First-principles data

## Zn₂Pd₃Cd₂Mg (No. 71)
r2SCAN results
avg. distance from Cd to its 12 NNs: 2.836 Å

## CsGeP (P3m1)
PBEsol results
remark: without LO-TO splitting
highest-frequency Γ mode without LO–TO splitting: 322 cm^-1

## In₂Zn₃PdZr₂ (No. 115)
r2SCAN results
density: 8.283 g/cm3
average distance from each atom to its closest neighbor: 2.831 Å
lattice parameter along the a axis: 4.673 Å
c lattice constant: 6.560 Å
average distance from the Zn site to its 8 nearest neighbors: 2.857 Å

## nickel diphosphide (NiP₂) (No. 58), same cell size and shape as NiAs₂
HSE06 results
computed VBM–CBM gap: 0.00 eV
measured: unstrained NiP2 (monoclinic, C2/c): band gap = 0.5 eV (polycrystal, thermal gap, extrapolated to 0 K, resistivity versus temperature)

## Ac2NOCl (P3m1)
PBEsol results
εs: 12.4

## ThCs₂Br₅I (No. 107), under uniaxial strain of +1.6% in the [100] direction, other dimensions fixed
r2SCAN results
computed minimum vertical band gap: 4.019 eV

## CuAg₃ (No. 123)
r2SCAN results
ρph(300 K) in the ab plane: 2.329 μΩ-cm
phonon-limited electrical resistivity ρc at 300 K: 2.443 μΩ-cm
λe-ph: 0.164
electronic mean free path at T = 300 K: 37.75 nm

## InBPAs (No. 25)
LDA results
lowest zone-centre optic mode frequency (negative when imaginary): 87.38 cm^-1

## InGa5P3Sb3 (P3m1)
PET-OMat-S (machine-learned potential) results
remark: without LO-TO splitting
highest-frequency Γ mode without LO–TO splitting: 330 cm^-1

## Heusler AlCo₂Ti, biaxially strained by +3.6% in the (001) plane
BLYP results
density of states within about 0.2 eV of the Fermi energy: 0.498 states/eV per atom
⟨vF⟩: 2.619 10⁵ m/s
spin polarisation of the electronic states near the Fermi level: 68.62 %
largest atomic spin magnetic moment: 0.612 Bohr magnetons
strain energy: 24.48 meV/atom
average in-plane normal stress (+ tensile, − compressive): 8.116 GPa
measured: unstrained AlCo2Ti (Fm-3m): ordered moment = 0.35 μB (for Co)

## Cu₃Pt (No. 12)
HSE06 results
V/N: 12.9 A^3/atom

## Mg4PdAg (P4/mmm)
AM05 results
density of states within about 0.2 eV of the Fermi energy: 0.341 states/eV per atom

## W₃Nb₂Ta (No. 123)
HSE06 results
remark: without LO-TO splitting
highest-frequency Γ mode without LO–TO splitting: 250 cm^-1

## ordered CaInI₁.₅Cl₁.₅ (No. 8)
PBEsol results
transverse wave speed cT in a polycrystalline solid: 1.510 km/s
Debye temperature (elastic): 156.6 K

## lithium aluminum disulfide (LiAlS₂) (No. 164)
SCAN+rVV10 results
V/N: 15.6 A^3/atom

## ordered LiTlS₀.₅Te₁.₅ (No. 5), biaxially strained by +1% in the (001) plane
HSE06 results
longest center-to-vertex distance in the Tl coordination polyhedron: 2.855 Å
perpendicular strain ε⊥ along the (001) normal: -1.004 %

## TiSnS2Te2 (C2), on the lattice of WSnS2Te2
B3LYP results
computed minimum vertical band gap: 1.401 eV

## PdBaP (No. 194)
PET-OMAD-S (machine-learned potential) results
remark: without LO-TO splitting
highest-frequency Γ mode without LO–TO splitting: 300 cm^-1

## AlKC₂O₆ (No. 148)
SevenNet-0 (machine-learned potential) results
GH: 32.45 GPa
polycrystalline Young's modulus (Hill): 81.98 GPa
stiffness matrix element C11: 172.4 GPa
stiffness matrix element C12: 29.60 GPa
stiffness matrix element C13: 33.72 GPa
stiffness matrix element C33: 54.19 GPa

## GaPt₅P (No. 123), -3% strain applied along the [110] axis
r2SCAN results
density of states within about 0.2 eV of the Fermi energy: 0.178 states/eV per atom
strain energy: 15.53 meV/atom
σ (uniaxial, tension positive): -11.45 GPa

## Li4BaSb2 (R-3m)
r²SCANh results
computed minimum vertical band gap: 1.960 eV

## In₂NaI₃ (No. 71), biaxially strained by -3% in the (010) plane
LDA results
V/N: 33.5 A^3/atom

## strontium dialuminate (SrAl₄O₇) (No. 15), biaxially strained by -1% in the (001) plane
CHGNet 0.3.0+D3(BJ) (machine-learned potential) results
strain energy: 1.461 meV/atom
average in-plane normal stress (+ tensile, − compressive): -1.800 GPa

## Sn7Si3 (R3m)
GFN1-xTB (tight binding) results
K0: 61 GPa